formula & space group & case & method & remark & result & observed \\
\hline
Sc4AuCu2Zn & R-3m & - & PET-MAD-S 1.6 (machine-learned potential) & - & modulus of rigidity (Hill average) 40.16 GPa; aggregate Young's modulus Y (VRH) 103.9 GPa; elastic stiffness constant C11 142.2 GPa; elastic stiffness constant C12 57.83 GPa; elastic stiffness constant C13 52.56 GPa; elastic stiffness constant C33 144.8 GPa & - \\
Ga6N4PAs & P3m1 & - & SevenNet-0 (machine-learned potential) & doubtful: it relaxed to a cell whose proportions differ from the given one's by over 8% & modulus of rigidity (Hill average) 35.08 GPa; aggregate Young's modulus Y (VRH) 95.04 GPa; elastic stiffness constant C11 147.4 GPa; elastic stiffness constant C12 71.16 GPa; elastic stiffness constant C13 96.68 GPa; elastic stiffness constant C33 172.2 GPa & - \\
Y2OS2 & P4/nmm & - & rVV10 & - & modulus of rigidity (Hill average) 16.71 GPa; aggregate Young's modulus Y (VRH) 46.77 GPa; elastic stiffness constant C11 155.8 GPa; elastic stiffness constant C12 50.79 GPa; elastic stiffness constant C13 42.29 GPa; elastic stiffness constant C33 122.1 GPa & - \\
Hf2CrZn & P4/mmm & on the lattice of Ti2CrZn & MACE-MPA-0 (machine-learned potential) & - & modulus of rigidity (Hill average) 57.94 GPa; aggregate Young's modulus Y (VRH) 161.2 GPa; elastic stiffness constant C11 332.3 GPa; elastic stiffness constant C12 188.4 GPa; elastic stiffness constant C13 230.2 GPa; elastic stiffness constant C33 259.5 GPa & - \\
Y3In2N5 & Immm & - & SevenNet-0 (machine-learned potential) & - & modulus of rigidity (Hill average) 78.75 GPa; aggregate Young's modulus Y (VRH) 202.7 GPa; Poisson's ratio (Voigt–Reuss–Hill average) 0.287; isotropic aggregate VP 6.300 km s⁻¹; vt (polycrystal) 3.445 km s⁻¹; Debye temperature from elastic constants 472.6 K & - \\
SrCaNI & R-3m & - & r2SCAN & - & modulus of rigidity (Hill average) 30.94 GPa; aggregate Young's modulus Y (VRH) 77.02 GPa; elastic stiffness constant C11 99.62 GPa; elastic stiffness constant C12 34.68 GPa; elastic stiffness constant C13 23.30 GPa & - \\
YMgAl4 & F-43m & on the lattice of CaMgAl4 & MACE-MPA-0 (machine-learned potential) & - & modulus of rigidity (Hill average) 26.96 GPa; aggregate Young's modulus Y (VRH) 70.37 GPa; elastic stiffness constant C11 98.12 GPa; elastic stiffness constant C12 41.10 GPa; elastic stiffness constant C44 25.98 GPa; Poisson's ratio (Voigt–Reuss–Hill average) 0.305 & - \\
hcp Y & P63/mmc & - & MACE-MPA-0 (machine-learned potential) & - & modulus of rigidity (Hill average) 23.68 GPa; aggregate Young's modulus Y (VRH) 60.03 GPa; Poisson's ratio (Voigt–Reuss–Hill average) 0.268; isotropic aggregate VP 4.050 km s⁻¹; vt (polycrystal) 2.281 km s⁻¹; Debye temperature from elastic constants 236.9 K & shear modulus = 26 GPa (298 K), Young's modulus = 63.5 GPa (CRC handbook value), Poisson's ratio = 0.246 (hcp), longitudinal speed of sound = 4.3 km/s, transverse speed of sound = 2420 m/s (α), Debye temperature = 214 K (298 K, calorimetric) \\
Fe3GaCd2 & P4/mmm & - & MACE-MPA-0 (machine-learned potential) & - & modulus of rigidity (Hill average) 48.12 GPa; aggregate Young's modulus Y (VRH) 127.0 GPa; elastic stiffness constant C11 191.9 GPa; elastic stiffness constant C12 63.45 GPa; elastic stiffness constant C13 96.76 GPa; elastic stiffness constant C33 155.5 GPa & - \\
CdGeTeO6 & P-31c & - & MACE-MPA-0 (machine-learned potential) & - & modulus of rigidity (Hill average) 51.24 GPa; aggregate Young's modulus Y (VRH) 133.9 GPa; maximum phonon frequency at Γ (simulation cell) 699.8 cm⁻¹; energy difference ΔE with respect to the P312 ordered configuration 0.428 meV atom⁻¹; Poisson's ratio (Voigt–Reuss–Hill average) 0.306; isotropic aggregate VP 5.510 km s⁻¹ & - \\
BaLaNO & Pca2_1 & - & MACE-MPA-0 (machine-learned potential) & doubtful: it relaxed to a cell whose proportions differ from the given one's by over 8% & modulus of rigidity (Hill average) 22.15 GPa; aggregate Young's modulus Y (VRH) 59.69 GPa; Poisson's ratio (Voigt–Reuss–Hill average) 0.348; isotropic aggregate VP 4.176 km s⁻¹; vt (polycrystal) 2.019 km s⁻¹; Debye temperature from elastic constants 236.2 K & - \\
CaSnTe2 & P4/mmm & - & HSE06 & - & modulus of rigidity (Hill average) 25.38 GPa; aggregate Young's modulus Y (VRH) 63.43 GPa; elastic stiffness constant C11 78.32 GPa; elastic stiffness constant C12 40.37 GPa; elastic stiffness constant C13 10.24 GPa; elastic stiffness constant C33 101.4 GPa & - \\
SrCuAs & I4_1md & - & PET-OMat-S (machine-learned potential) & - & modulus of rigidity (Hill average) 34.85 GPa; aggregate Young's modulus Y (VRH) 86.24 GPa; elastic stiffness constant C11 102.7 GPa; elastic stiffness constant C12 23.47 GPa; elastic stiffness constant C13 28.08 GPa; elastic stiffness constant C33 132.1 GPa & - \\
HfZr3Sb2As2 & P3m1 & - & SevenNet-0 (machine-learned potential) & - & modulus of rigidity (Hill average) 25.68 GPa; aggregate Young's modulus Y (VRH) 70.70 GPa; elastic stiffness constant C11 108.7 GPa; elastic stiffness constant C12 77.28 GPa; elastic stiffness constant C13 94.05 GPa; elastic stiffness constant C33 137.0 GPa & - \\
EuOBr & R-3m & - & SevenNet-l3i5 (machine-learned potential) & - & modulus of rigidity (Hill average) 9.98 GPa; aggregate Young's modulus Y (VRH) 26.07 GPa; elastic stiffness constant C11 67.37 GPa; elastic stiffness constant C12 23.47 GPa; elastic stiffness constant C13 9.26 GPa; elastic stiffness constant C33 20.79 GPa & - \\
Au8Zn3 & C2/m & - & PET-OMat-S (machine-learned potential) & - & modulus of rigidity (Hill average) 22.86 GPa; aggregate Young's modulus Y (VRH) 64.44 GPa; Poisson's ratio (Voigt–Reuss–Hill average) 0.409; isotropic aggregate VP 3.088 km s⁻¹; vt (polycrystal) 1.209 km s⁻¹; Debye temperature from elastic constants 158.4 K & - \\